formula & symmetry & system & experiment & method & remark & result \\
\hline
cerium hexaboride (CeB$_6$) & Pm$\bar{3}$m & - & ordered moment 0.7 μB (CaB6 type, for Ce, 1.3 K) & PBE & - & spin moment of Ce 0.71 μB \\
KTaO3 & Pm-3m & on the r2SCAN structure & smallest direct gap 4.35 eV (single crystal, spectroscopic ellipsometry) & QSGW & - & calculated least direct gap 5.79 eV \\
InTlP$_2$Se$_6$ & P$\bar{1}$ & - & - & PBE & it relaxed far from the starting structure & lattice constant b 8.327 Å; lattice constant c 12.338 Å; cell angle α 103.58 degrees; cell angle β 94.29 degrees; cell angle γ 107.59 degrees \\
PbFeO$_4$B & Pnma & - & - & r2SCAN0 & - & energy of formation -2.07 eV/atom \\
KSb & P21/c & on the r2SCAN+rVV10 structure & band gap 0.9 eV & G₀W₀@PBE & - & calculated least direct gap 1.39 eV \\
B2 thallium(I) chloride & - & - & zone-centre TO phonon 63 cm⁻¹ (infrared reflectivity oscillator fit) & rVV10 & without LO-TO splitting & top optical phonon 62 cm-1 \\
beta-digallium triselenide & Cc & - & Ga2Se3 (cubic, F-43m): formation enthalpy -408.8 kJ/mol, or -0.8474 eV/atom (298 K) & vdW-DF2 & - & energy of formation -0.57 eV/atom \\
calcium iodide (CaI$_2$) & P$\bar{3}$m1 & after r2SCAN+rVV10 structural relaxation & band gap 6.0 eV & LC-ωPBE & - & calculated band gap 9.44 eV \\
MgCu2-type Pt$_2$Nd & - & - & volume 18.98 Å³/atom (diffraction) & PBE+D3 & - & volume 19.2 Å³/atom \\
magnesium aluminum oxide spinel & Fd$\bar{3}$m & - & C44 156.2 GPa (spinel, single crystal, 298 K, adiabatic, natural crystal disordered by heating, 23% inversion, resonance) & PBEsol & - & elastic constant C33 265 GPa; elastic constant C44 142 GPa; elastic constant C66 142 GPa \\
indium(I) iodide (InI) & Cmcm & - & volume 37.20 Å³/atom (diffraction) & PBE & - & volume 39.2 Å³/atom \\
BaMn2P2 & I4/mmm & - & ordered moment 4.2 μB (for Mn, give or take 0.1, at a low temperature) & r2SCAN0 & - & spin moment of Mn 4.24 μB \\
germanium (Ge) & - & - & C44 67 GPa (single crystal, 293 K, ultrasonic) & B3LYP & - & elastic constant C33 114 GPa; elastic constant C44 63.4 GPa; elastic constant C66 63.4 GPa \\
alpha-zinc phosphide & - & - & longitudinal speed of sound 5181 m/s (polycrystal, ultrasonic), transverse speed of sound 2501 m/s, or 2.501 km/s (polycrystal, ultrasonic), Debye temperature 369 K (tetragonal, 160 K) & revPBE & - & longitudinal speed of sound 4.83 km/s; transverse speed of sound 2.74 km/s; Debye temperature 337 K \\
CsCl-type thallium(I) iodide & - & - & TlI (α): formation enthalpy -29.56 kcal/mol (298 K) & r2SCAN+rVV10 & - & energy of formation -0.71 eV/atom \\
Nowotny–Juza lithium zinc phosphide & - & at the r2SCAN geometry & band gap 2.04 eV (optical measurement at room temperature) & CAM-B3LYP & - & calculated band gap 4.51 eV \\